Computed values

crystal  space group  case  functional  remark  result  expt.
FeSi-type PtAl(001) surface  -  9.8 Å thick  DFT-PBEsol  -  density of states within about 0.2 eV of the Fermi level 0.295 states/eV per atom  -
CoAl6  C2/m  (100) surface, 8.6 Å film  DFT-PBE  -  density of states within about 0.2 eV of the Fermi level 0.471 states/eV per atom  -
Al2AsSb  Cm  (010) surface, 10.6 Å film  PET-OMat-S (machine-learned potential)  -  surface energy 0.34 J/m²  -
ordered Al0.5In0.5N  R-3m  neutral antisite In on the Al sublattice (In_Al), 28-atom supercell  DFT-PBE  -  computed widest gap near the Fermi level 1.872 eV; computed gap between filled and empty levels 1.872 eV  Al0.5In0.5N (alloy, wurtzite, P63mc): optical gap 2.56 eV (film, sputtered on sapphire, degenerate n-type 10^20-10^21 cm-3, Burstein-Moss shifted)
Sn2PtS5Se  P3m1  -  DFT (LDA)  doubtful: it includes the strain energy of another functional's geometry  formation energy -0.47 eV per atom  -
w-boron nitride(10-10) surface  -  15.5 Å thick  DFT-PBEsol  -  computed band gap 3.78 eV  bulk BN (phase not stated): band gap 6.0 eV
Al1 Cd1 Cr1 S4  Imma  -  DFT-PBE  -  mean distance from Al to its 6 nearest neighbours 2.438 Å  -
Ga2BAl3N6  P31m  neutral O interstitial, 36-atom cell  hybrid DFT (HSE06)  -  computed widest gap near the Fermi level 4.327 eV; computed gap between filled and empty levels 4.327 eV  -
zinc telluride (ZnTe)  P6422  (10-10) slab, 13.5 Å thick  DFT-PBEsol  -  mean distance to the nearest neighbour 2.619 Å; distance between the film's outermost nuclei 11.47 Å; shortest distance between two atoms 2.557 Å  -
Lu4 O1 S5  C2  -  HSE06@PBE  -  computed band gap 3.48 eV  -
Cd1 Mg2 O6 Zn3  P3m1  F incorporated on the O sublattice (F_O) (site 5 of 6), 1 of 18 replaced  DFT (LDA)  doubtful  net spin moment of the cell 0.000 μB; largest spin moment on one atom 0.000 μB  -
Bi2 Ca5 In2 Sr3  Fmm2  -  PET-OMat-S (machine-learned potential)  -  formation energy -0.52 eV per atom  -
Nb1 O4 Ti1(010) surface  Cmmm  10.1 Å thick  DFT (r2SCAN)  -  work function 4.10 eV  -
Al3 Zn2(001) surface  Immm  7.1 Å thick  optB88-vdW  -  work function 4.27 eV  -
Ge1 Ni1 Pt1 Si1(100) surface  Pmn21  7.0 Å thick  RPBE  -  density of states within about 0.2 eV of the Fermi level 0.470 states/eV per atom  -
C5 Hf1 N1 Nb3 Ti2  Cm  -  MACE-MPA-0 (machine-learned potential)  doubtful: the cell and its end members may not have kept one structure  energy of mixing from HfTi2Nb3N6 and HfTi2Nb3C6 in the C2/m structure -21.16 meV/atom  -
α-quartz germania(0001) surface  -  7.6 Å thick  DFT (r2SCAN)  -  ionization energy 8.60 eV  -
Al5 Co1 Ni4(110) surface  P4/mmm  4.0 Å thick  SevenNet-0 (machine-learned potential)  -  surface energy 1.57 J/m²  -
ordered Cs0.25K0.75Cl  R-3m  -  DFT-PBE  -  hole mass (harmonic mean over directions) 1.857 m_e; shear modulus (Hill average) 8.36 GPa; Young's modulus (Hill average) 21.32 GPa; elastic constant C11 25.77 GPa; elastic constant C12 9.09 GPa  -
Co1 Ge6 Ir2 Mn3  Cmmm  -  DFT-PBEsol  -  mean distance from Ir to its 10 nearest neighbours 2.556 Å  -
Ru2 Ta1 Ti1  Fm-3m  -  DFT-PBE  doubtful  density of states within about 0.4 eV of the Fermi level 0.809 states/eV per atom  -
Ni1 Pt1 Si2  Pmc21  -  r2SCAN+SOC  -  density of states within about 0.2 eV of the Fermi level 0.216 states/eV per atom  -
orthorhombic magnesium silicon nitride(010) surface  Pna21  16.2 Å thick  DFT (LDA)  -  electron affinity 2.85 eV  -
gamma-indium monoselenide  -  atomically thin sheet, 1 monolayer  HSE06@PBE  -  electron affinity 4.13 eV  InSe (layered, R3m): electron affinity 4.45 eV (few layers)
Cd2 Mg1 Se1 Te2(010) surface  Cm  4.5 Å thick  DFT-PBEsol  -  surface energy 0.27 J/m²  -
beta-TaNO  P21/c  (001) surface, 7.7 Å film  DFT-PBEsol  -  electron affinity 5.13 eV  -
ordered MoSe1.5Te0.5  P3m1  neutral Se-site vacancy (V_Se) (site 3 of 3), 24-atom supercell  vdW-DF-cx  -  net spin moment of the cell 0.000 μB; largest spin moment on one atom 0.000 μB  -
Hf1 I2 N2 Zr1  R3m  -  HSEsol  -  computed smallest direct gap 2.843 eV  -
ordered ZnSe0.2Te0.8(100) surface  I-4  18.9 Å thick  DFT-PBEsol  -  electron affinity 4.10 eV  -
ordered Cs0.75K0.25Cl  Pm-3m  -  PET-MAD-S 1.6 (machine-learned potential)  -  volume 40.5 Å³ per atom  -
Se2 Sn1 Te2 W1  P-1  -  DFT (LDA)  -  density of states within about 0.4 eV of the Fermi level 0.510 states/eV per atom  -
Co1 Ni2 Si2 Ti1(010) surface  Pmc21  6.8 Å thick  PET-OMat-S (machine-learned potential)  -  surface energy 2.09 J/m²  -